Crystal	Symmetry	Case	Method	Remark	Result	experimental value
Y₂SbO₂	I4/mmm	-	r²SCAN	-	density 5.613 g/cm3; average nearest-neighbor distance ⟨d_NN⟩ 2.476 Å; a 3.842 Å; unit-cell parameter c 13.29 Å; mean bond length between the Sb site and its 20 nearest neighbours 3.705 Å	-
ThOHI	R3̄m	-	SevenNet-0+D3(BJ) (machine-learned potential)	-	elastic stiffness c44 6.16 GPa; Poisson's ratio from the Hill-averaged bulk and shear moduli 0.321	-
HgGeS	P3m1	+1.2% biaxial strain in the (0001) plane	r2SCAN+rVV10	without LO-TO splitting	highest optical phonon frequency at Γ 370 1/cm	-
LiIrBiAsO₆	R3	-	r2SCAN+rVV10	-	m_e* 1.08 m_0	-
ZnCd2S2Se	Imm2	-	vdW-DF2	-	heat of formation -0.75 eV atom⁻¹	-
ordered In₀.₇₅Al₀.₂₅N	P4̄3m	+2% equibiaxial strain in (001)	LDA	-	computed E_gap 0.41 eV	-
Si2GeC	Cm	-	r²SCAN	-	heat of formation 0.81 eV atom⁻¹	-
wurtzite BP	P63mc	+2.25% biaxial strain in the (11-20) plane, other dimensions held	GFN1-xTB (tight binding)	-	softest optical mode frequency at q = 0 (negative if unstable) 195.9 1/cm	-
beta-PtO2	Pnnm	-4.5% uniaxial strain along [001], other dimensions held	WC	-	computed E_g^dir 1.093 eV	-
LaTi₂Al₄	I4/mmm	-	MACE-MPA-0 (machine-learned potential)	without LO-TO splitting	highest optical phonon frequency at Γ 267 1/cm	-
BaPdGe₃	I4mm	-	SCAN	-	computed E_gap 0.00 eV	-
3R-YCuO₂	-	under +1.5% shear between [112̄0] and [11̄00]	r²SCAN	-	softest optical mode frequency at q = 0 (negative if unstable) 122.2 1/cm	-
SnGeO4	Pmmm	+4.5% uniaxial strain along [100], other dimensions held	GGA-PBEsol	-	ΔE vs. the undeformed cell 26.88 meV per atom; axial stress under uniaxial loading (tensile positive) 16.61 GPa	-
HfSnS₂	R3̄m	-	PET-OMat-S (machine-learned potential)	-	heat of formation -1.13 eV atom⁻¹	-
Tl₂HSeBr	P2₁/m	-	GGA-PBEsol	-	heat of formation -0.44 eV atom⁻¹	-
NaLi₃Cl₃Br	Pm3̄m	-	LDA	doubtful: it includes the strain energy of another functional's geometry	heat of formation -1.92 eV atom⁻¹	-
BaMgPd2In2	P-3m1	-	HSE	-	heat of formation -0.70 eV atom⁻¹	-
In₅GaP₄Sb₂	C222	-	MACE-MPA-0 (machine-learned potential)	without LO-TO splitting	highest optical phonon frequency at Γ 306 1/cm	-
B₂PSb	P4̄m2	-	LDA (VWN)	-	computed E_g^dir 0.720 eV	-
MgO2	Pa-3	-4.5% biaxial strain in the (001) plane	SevenNet-0 (machine-learned potential)	-	ΔE vs. the undeformed cell 27.77 meV per atom; mean in-plane stress (negative in compression) -10.72 GPa	-
MgZn4Se2Te3	I-4m2	+1.2% uniaxial strain along [001]	HSE	-	computed E_gap 2.05 eV	-
C15 TiCr₂	-	uniaxial strain ∥ [111]: +1%	PET-OMat-S (machine-learned potential)	-	ΔE vs. the undeformed cell 0.732 meV per atom; axial stress under uniaxial loading (tensile positive) 1.800 GPa	-
ZrIn₂	Fddd	-	GGA-PBEsol	-	heat of formation -0.14 eV atom⁻¹	ZrIn2 (I41/amd): formation enthalpy = -114.6 kJ/mol, or -0.3959 eV/atom (298 K, drop solution calorimetry in liquid aluminium)
Ge₃Sn₆C	R3m	-	PET-OMAD-S (machine-learned potential)	-	softest optical mode frequency at q = 0 (negative if unstable) 25.23 1/cm	-